1. Ba₂Rh₂Si₃Ge₃ (#5), -1.5% uniaxial strain along [001]: BEEF-vdW computed band gap 0.00 eV
2. CdP₂ (#98): revPBE0 computed band gap 2.05 eV; vs expt.: CdP2 (P43212): band gap = 2.02 eV (single crystal, 293 K)
3. Cu₃Al₅ (#38): HISS computed band gap 0.00 eV
4. BaAgSn (#187): OFR2 computed band gap 0.00 eV
5. Ti₄NiPd (#123): r²SCAN computed band gap 0.00 eV
6. anatase TiO₂ (#141): GW (G₀W₀@HSE06) computed band gap 4.03 eV; vs expt.: band gap = 3.2 eV (anatase)
7. Mg2Si (Fm-3m), -2% biaxial strain in the (111) plane: PBEsol+D3(BJ) (remark: doubtful: the gap is so narrow that the bands may be crossed or inverted) computed band gap 0.02 eV; vs expt.: unstrained Mg2Si (Fm-3m): band gap = 0.77 eV (extrapolated to 0 K)
8. BaAuO2 (C2/m): r²SCAN computed band gap 1.58 eV
9. TiSn2Se6 (C2/m): MN15-L computed band gap 0.29 eV
10. Li₂NaZnF₆ (#225): HSE computed band gap 0.00 eV
11. Mg₃YAu₄ (#123): HSE computed band gap 0.00 eV
12. LaCuOS (#129), at 5 GPa: r2SCAN+SOC computed band gap 1.89 eV; vs expt.: LaCuOS (P4/nmm) at ambient pressure: band gap = 3.1 eV (298 K)